compound & symmetry & functional & V/N [Å³/atom] & measured \\
\hline
MnSbS$_2$Br & C2/m, #12 & DFT (PBEsol) & 22.0 & volume 23.38 Å³/atom (diffraction) \\
Mg$_3$Al$_2$Si$_3$N$_8$ & Pm, #6 & SevenNet-l3i5 (machine-learned potential) & 10.8 & - \\
WMoS4 & Cm & r2SCAN+D3(BJ) & 17.9 & - \\
LiCuAl$_{10}$O$_{16}$ & P2/m, #10 & DFT (PBEsol) & 9.1 & - \\
zinc-blende SnC & - & DFT (PBE) & 16.4 & - \\
ZnAg$_3$ & P6$_3$/mmc, #194 & DFT (PBEsol) & 15.9 & - \\
monoclinic YNbO$_4$ & - & DFT (PBEsol) & 12.1 & volume 12.22 Å³/atom (diffraction) \\
PtSn4 & Ccce & DFT (PBEsol) & 23.4 & volume 23.39 Å³/atom (diffraction) \\
tetragonal AgInSe$_2$ & - & DFT (PBE) & 29.0 & volume 27.00 Å³/atom (diffraction) \\
spinel CdCr$_2$S$_4$ & Fd$\bar{3}$m, #227 & DFT (PBE) & 19.6 & volume 19.05 Å³/atom (diffraction) \\
Hf$_2$Zr$_3$C$_2$N$_3$ & Immm, #71 & DFT (PBEsol) & 12.0 & - \\
YSc$_5$N$_6$ & C2/m, #12 & r2SCAN+rVV10 & 11.9 & - \\
Sc$_2$TaNbO$_8$ & P2, #3 & DFT (PBEsol) & 11.6 & - \\
Cu & - & DFT (PBEsol) & 11.4 & volume 11.81 Å³/atom (diffraction) \\
rock-salt MgSe & - & DFT (r2SCAN) & 20.4 & - \\
Mg3CdO4 & Pm-3m & DFT (PBE) & 10.9 & - \\
GdScSi$_2$ & Amm2, #38 & PET-OMat-S (machine-learned potential) & 20.4 & - \\
cubic SrTiO$_3$ & - & DFT (PBE) & 12.3 & volume 11.91 Å³/atom (diffraction) \\
TiSnS$_4$ & Imma, #74 & MACE-MPA-0+D3(BJ) (machine-learned potential) & 21.1 & - \\
MoWReS$_6$ & Cm, #8 & rev-vdW-DF2 & 17.7 & - \\
GeSb$_2$STe$_3$ & R3m, #160 & DFT (LDA) & 27.5 & - \\
chalcopyrite CuInSe2 & I-42d & DFT (PBEsol) & 24.1 & volume 24.30 Å³/atom (293 K, diffraction) \\
L12 TiZn$_3$ & Pm$\bar{3}$m, #221 & DFT (PBEsol) & 14.3 & volume 15.20 Å³/atom (diffraction) \\
epsilon-CoSi & - & DFT (r2SCAN) & 10.5 & - \\
CoNiSi4 & P4/mmm & DFT (PBEsol) & 12.6 & - \\
Ga4Al4N4AsP3 & R3m & DFT (PBE) & 16.2 & - \\
CaMgGe & F$\bar{4}$3m, #216 & DFT (PBE) & 26.1 & - \\
Sn$_3$Si & P$\bar{4}$m2, #115 & DFT (PBE) & 31.9 & - \\
NiClBr & R3m, #160 & PET-OMat-S+D3(BJ) (machine-learned potential) & 21.0 & - \\
NaLiNb$_2$O$_6$ & R3, #146 & DFT (PBE) & 12.4 & - \\
Si & - & optB88-vdW & 20.4 & volume 20.02 Å³/atom (diffraction) \\
galena (PbS) & Fm$\bar{3}$m, #225 & DFT (r2SCAN) & 26.5 & volume 25.86 Å³/atom (120 K, diffraction) \\